Calculated properties

According to PBE+D3(BJ), trigonal HfZrS4 (P-3m1) (at a (0001) biaxial strain of +1.5%) has a computed largest gap near E_F of 0.783 eV and a computed ε(lowest unoccupied) − ε(highest occupied) of 0.783 eV. At the HSE level, a Sn-on-In substitution (Sn_In) in cubic Al3InN4 (P-43m) (sublattice concentration 1/4) shows a computed largest gap near E_F of 3.438 eV and a computed ε(lowest unoccupied) − ε(highest occupied) of 0.000 eV. At the GGA-PBEsol level, a 2D sheet of GeAsSe shows a computed largest gap near E_F of 1.734 eV and a computed ε(lowest unoccupied) − ε(highest occupied) of 1.734 eV. According to PBE+D3, an I-on-Se substitution (I_Se) in trigonal Zn2SSe (P3m1) (+1% equibiaxial strain parallel to (0001), I doping level 11.1%) has a computed largest gap near E_F of 1.379 eV and a computed ε(lowest unoccupied) − ε(highest occupied) of 0.000 eV. At the HSE06@PBE level, the neutral O self-interstitial (O_i) in orthorhombic Li2SiO3 (Cmc2_1) (48-atom simulation cell) shows a computed largest gap near E_F of 6.507 eV and a computed ε(lowest unoccupied) − ε(highest occupied) of 6.507 eV. According to HSE06@PBE, neutral antisite Te on the Se sublattice (Te_Se) in monoclinic Ge4SSeTe2 (Pm) (32-atom supercell, -1.5% in-plane biaxial strain, (010)-oriented in the ordered crystal's frame) has a computed largest gap near E_F of 0.344 eV and a computed ε(lowest unoccupied) − ε(highest occupied) of 0.344 eV. According to GGA-PBE, a neutral Zr vacancy (V_Zr) (6-fold site) in rhombohedral Zr3Ge3N8 (R-3m) (28-atom simulation cell) has a computed largest gap near E_F of 1.197 eV and a computed ε(lowest unoccupied) − ε(highest occupied) of 0.000 eV. At the GGA-PBEsol level, trigonal Li2MnN2 (P-3m1) shows a computed largest gap near E_F of 0.247 eV and a computed ε(lowest unoccupied) − ε(highest occupied) of 0.247 eV. According to GGA-PBEsol, a neutral Si vacancy (V_Si) (site 1 of 5) in monoclinic Si5GeN8 (Pm) (28-atom simulation cell) (remark: doubtful: the moment doesn't fit the electron count, so bands are partly filled on this k-mesh) has a computed largest gap near E_F of 3.148 eV and a computed ε(lowest unoccupied) − ε(highest occupied) of 0.000 eV. Experimentally, InSe (R3m) has a band gap of 1.32 eV (rhombohedral, indirect). At the HSE06@PBE level, γ-InSe (R3m) shows a computed largest gap near E_F of 1.013 eV and a computed ε(lowest unoccupied) − ε(highest occupied) of 1.013 eV. According to PBE0, trigonal Mg2CdZnO4 (P3m1) has a computed largest gap near E_F of 3.079 eV and a computed ε(lowest unoccupied) − ε(highest occupied) of 3.079 eV. At the GGA-PBEsol level, trigonal Ga2AlAs3 (P3m1) shows a computed largest gap near E_F of 0.416 eV and a computed ε(lowest unoccupied) − ε(highest occupied) of 0.416 eV. Experiment gives undoped HfO2 (phase not stated) a band gap of 5.68 eV. According to HSE, a F-on-O substitution (F_O) in tetragonal HfO2 (-3% equibiaxial strain parallel to (001), F doping level 12.5%) (remark: doubtful: the moment doesn't fit the electron count, so bands are partly filled on this k-mesh) has a computed largest gap near E_F of 4.578 eV, a computed ε(lowest unoccupied) − ε(highest occupied) of 0.000 eV, a total spin moment per cell of 0.853 Bohr magnetons and a highest spin moment of any atom of 0.204 Bohr magnetons. Experiment gives SiO2 (quartz, P3121) a band gap of 9.0 eV (approximate). According to r²SCAN, hexagonal SiO2 (P6_322) has a computed largest gap near E_F of 6.106 eV and a computed ε(lowest unoccupied) − ε(highest occupied) of 6.106 eV. According to GGA-PBEsol, neutral antisite C on the Si sublattice (C_Si) (site 2 of 3) in rhombohedral Sn2Si3C5 (R3m) (30-atom simulation cell) (remark: doubtful) has a computed largest gap near E_F of 0.674 eV. According to RPBE, a Mn-on-Sc substitution (Mn_Sc) (site 2 of 2) in rhombohedral ScAlO3 (R3) (sublattice concentration 1/8) has a computed largest gap near E_F of 1.330 eV and a computed ε(lowest unoccupied) − ε(highest occupied) of 0.745 eV. According to HSE06@PBE, a B-on-Si substitution (B_Si) (site 2 of 2) in monoclinic GeSi3O8 (C2) (sublattice concentration 1/6) has a computed largest gap near E_F of 5.437 eV, a computed ε(lowest unoccupied) − ε(highest occupied) of 1.147 eV, a total spin moment per cell of 1 Bohr magnetons and a highest spin moment of any atom of 0.178 Bohr magnetons. Experimentally, MnS (Fm-3m) has an ordered moment of 4.54 μB (for Mn, at 4.2 K, by neutron diffraction). According to HSE, tetragonal MnS (I-4m2) has a computed largest gap near E_F of 3.425 eV, a computed ε(lowest unoccupied) − ε(highest occupied) of 3.425 eV and a highest spin moment of any atom of 4.250 Bohr magnetons. According to HSE, a neutral Zr vacancy (site 1 of 2) in HfZr2TiO8 (Pm) (24-atom cell) has a computed largest gap near E_F of 1.510 eV, a computed ε(lowest unoccupied) − ε(highest occupied) of 0.082 eV, a total spin moment per cell of 4 Bohr magnetons and a highest spin moment of any atom of 0.904 Bohr magnetons. As measured, WMoS2Se2 (alloy, P63/mmc) has an optical gap of 1.74 eV (nanostructure, UV-Vis absorbance). According to PBE+D3(BJ), a P-on-Se substitution (P_Se) (next to 3 W) in trigonal WMoS2Se2 (P3m1) (sublattice concentration 1/8) has a computed largest gap near E_F of 0.495 eV and a computed ε(lowest unoccupied) − ε(highest occupied) of 0.000 eV. According to HSE, a neutral C-on-Si antisite in SiC3 (R3m) (under -0.75% of biaxial strain in the (0001) plane ({111} on the underlying cubic axes), 28-atom cell) has a computed largest gap near E_F of 2.558 eV and a computed ε(lowest unoccupied) − ε(highest occupied) of 2.558 eV. According to PBEsol0, a Zn-on-Ga substitution (Zn_Ga) in tetragonal Ga2S2Te (I4_1md) (6.25% Zn doping) has a computed largest gap near E_F of 2.490 eV, a computed ε(lowest unoccupied) − ε(highest occupied) of 0.984 eV, a total spin moment per cell of 1 Bohr magnetons and a highest spin moment of any atom of 0.338 Bohr magnetons. At the HSE level, a Cd-on-Li substitution (Cd_Li) in orthorhombic CsLi2Cl3 (Cmcm) (sublattice concentration 1/8) shows a computed largest gap near E_F of 3.578 eV, a computed ε(lowest unoccupied) − ε(highest occupied) of 1.259 eV, a total spin moment per cell of 1 Bohr magnetons and a highest spin moment of any atom of 0.299 Bohr magnetons. According to r²SCAN+rVV10, trigonal Cd2SSe (P3m1) has a computed largest gap near E_F of 1.195 eV and a computed ε(lowest unoccupied) − ε(highest occupied) of 1.195 eV. At the HSE level, a N-on-O substitution (N_O) in rokühnite (H4FeO2Cl2) (25% N doping) (remark: doubtful) shows a computed largest gap near E_F of 2.260 eV. According to r²SCAN, trigonal Ge7Si5 (P3m1) has a computed largest gap near E_F of 0.473 eV and a computed ε(lowest unoccupied) − ε(highest occupied) of 0.473 eV. According to B3LYP, neutral antisite In on the Ga sublattice (In_Ga) (next to 3 As and 1 P) in triclinic In2GaPAs2 (P1) (24-atom simulation cell) has a computed largest gap near E_F of 0.862 eV and a computed ε(lowest unoccupied) − ε(highest occupied) of 0.862 eV. According to PBE0@PBE, C substituting for N (site 2 of 2) in β-Ge3N4 (P63/m) (1 in 16) (remark: doubtful) has a computed largest gap near E_F of 2.507 eV. According to GGA-PBE, a neutral S vacancy (V_S) (3-fold site) in hexagonal La4MgOS6 (P6_3mc) (24-atom simulation cell) has a computed largest gap near E_F of 1.774 eV and a computed ε(lowest unoccupied) − ε(highest occupied) of 0.364 eV. At the LAK level, a neutral K vacancy (V_K) in rhombohedral KPt2Se3 (R-3m) (24-atom simulation cell) (remark: doubtful: the moment doesn't fit the electron count, so bands are partly filled on this k-mesh) shows a computed largest gap near E_F of 1.106 eV and a computed ε(lowest unoccupied) − ε(highest occupied) of 0.000 eV. According to SCAN, a Zn-on-Ga substitution (Zn_Ga) in rhombohedral GaBP2 (R3m) (+1% biaxial strain in the (0001) plane (cubic {111}), 1 in 7 substituted) has a computed largest gap near E_F of 0.875 eV and a computed ε(lowest unoccupied) − ε(highest occupied) of 0.000 eV. According to r²SCAN, As substituting for S (next to 3 Mo) in W3MoS2Se6 (P3m1) (1 in 6) (remark: doubtful) has a computed largest gap near E_F of 0.298 eV.